DFT results

With DFT-PBEsol, we obtain for Ge<sub>2</sub>N<sub>4</sub>Si (space group I-42d, no. 122) (+2% biaxial strain in (001), no Poisson relaxation) a conduction-band effective mass of 0.28 m_0.

Experiment gives CuI (F-43m) an electron mass of 0.3 m_e (quoted handbook value). Calculations on gamma-CuI with GFN1-xTB (tight binding) yield a conduction-band effective mass of 0.16 m_0.